* RbNaH2O2 (Pm), uniaxial strain ε = -2% along [001]: SevenNet-0 (machine-learned potential) strain energy 0.648 meV/atom, uniaxial stress (+ tensile, − compressive) -0.616 GPa
* AlBNSb (R3m): r2SCAN+rVV10 density of states within about 0.2 eV of the Fermi energy 0.126 states/eV per atom
* Fe5CoPtNi (P4/mmm), uniaxial strain ε = +0.8% along [010]: GGA-PBEsol density of states within about 0.2 eV of the Fermi energy 1.012 states/eV per atom, spin polarization near the Fermi level -40.94 %, maximum spin magnetic moment on a single atom 2.594 μB, strain energy 0.126 meV/atom, uniaxial stress (+ tensile, − compressive) 0.418 GPa
* Sc4InBN6 (P3m1): GGA-PBEsol m_e* 0.34 m₀
* TiWO5 (Amm2): MACE-MPA-0 (machine-learned potential) (remark: without LO-TO splitting) maximum zone-center phonon frequency (no LO-TO splitting) 800 cm-1
* SnS2 (I-42d): GW (G0W0 from PBE) computed minimum direct band gap 2.646 eV; vs lab value: SnS2 (P-3m1): smallest direct gap = 2.88 eV (optical measurement)
* La2FeAlO6 (R-3): GGA-PBEsol E_f -2.94 eV atom⁻¹
* H4MnO2Br2 (C2/m), uniaxial strain ε = +2% along [010]: HSE (remark: not the ground state) net spin moment 0.56 μB/atom
* AlVC2 (P3m1): PET-OMat-S (machine-learned potential) polycrystalline shear modulus in the Voigt-Reuss-Hill approximation 40.01 GPa, Hill-averaged Young's modulus 111.3 GPa, elastic constant C11 250.2 GPa, elastic constant C12 221.8 GPa, elastic constant C13 90.42 GPa, elastic constant C33 258.1 GPa
* NaLa4NiO8 (Cmmm): PBE+U net spin moment 0.07 μB/atom
* FeNi3B4 (Pm): GGA-PBEsol net spin moment 0.07 μB/atom
* LaInSc2O6 (R32): GGA-PBEsol computed minimum direct band gap 2.189 eV
* Ta3S5Te, atomically thin sheet, under an in-plane biaxial strain of +4%: GGA-PBE (remark: doubtful) density of states within about 0.2 eV of the Fermi energy 0.360 states/eV per atom
* BiSeCl (Pnma), external pressure of 1.5 GPa: SevenNet-0 (machine-learned potential) average volume per atom 30.4 Å³/atom
* CdZnSn2O6 (R3), +1% equibiaxial strain in (0001), other strain components zero: GGA-PBE strain energy 2.590 meV/atom, mean in-plane stress σ_∥ (positive = tensile) 3.532 GPa
* TiTa3Ru4 (Cmmm): PET-OMat-S (machine-learned potential) B_0 237 GPa
* InGaAlP3 (P3m1), biaxially strained by +1.5% in the (11-20) plane: GGA-PBEsol directionally averaged hole effective mass (harmonic mean) 0.260 m₀, strain energy 4.739 meV/atom, mean in-plane stress σ_∥ (positive = tensile) 2.335 GPa
* Cr2SeO4F2 (C2/c): r²SCAN net spin moment 0.00 μB/atom
* Mg2Cr3AlO8 (C2/m): PBE+U net spin moment 0.21 μB/atom
* SrPbF4 (R-3m), biaxially strained by +1% in the (0001) plane: HSE06@PBE computed minimum direct band gap 6.335 eV
* SnSi2O6 (C222): r²SCAN E_f -2.49 eV atom⁻¹
* Ta3W2Cr3N4 (P4mm), at 6 GPa: GGA-PBE average volume per atom 11.2 Å³/atom
* AlB3N4 (Imm2): DFT-LDA (remark: doubtful: it includes the strain energy of another functional's geometry) E_f -1.14 eV atom⁻¹
* In2Al2N3As (Pm), strained +3.38% in shear between [100] and [010]: GGA-PBEsol nearest-neighbor distance averaged over all atoms 2.032 Å, shortest center-to-vertex distance in the As coordination polyhedron 2.343 Å, longest As–X distance (X = first-shell neighbor) 2.555 Å
* SnSi5 (P3m1): GGA-PBE (remark: without LO-TO splitting) maximum zone-center phonon frequency (no LO-TO splitting) 477 cm-1
* rock-salt YbSe (Fm-3m): HSE computed bandgap 1.11 eV; vs lab value: band gap = 1.35 eV (lower end of a quoted experimental range)
* Cu2NiSe3 (P-6m2), external pressure of 1.5 GPa: r²SCAN density of states within about 0.4 eV of the Fermi energy 0.571 states/eV per atom, spin polarization near the Fermi level -38.06 %, maximum spin magnetic moment on a single atom 0.790 μB
* AgBiCl4 (C2/m): PBE+D3(BJ) average volume per atom 27.6 Å³/atom
* DyCoSi3 (Pm-3m): GGA-PBE E_f -0.38 eV atom⁻¹
* WO2 (P6_3/mmc): PET-MAD-S 1.6+D3(BJ) (machine-learned potential) elastic constant C44 12.69 GPa, Poisson's ratio (Voigt–Reuss–Hill average) 0.228
* L12 Ni3Fe (Pm-3m), biaxially strained by -3% in the (001) plane: MEAM (force field) average volume per atom 10.9 Å³/atom; vs lab value: unstrained Ni3Fe (Pm-3m): volume = 11.14 Å³/atom (diffraction)
* Sr2PbTiO6 (Fm-3m): DFT-LDA E_f -2.77 eV atom⁻¹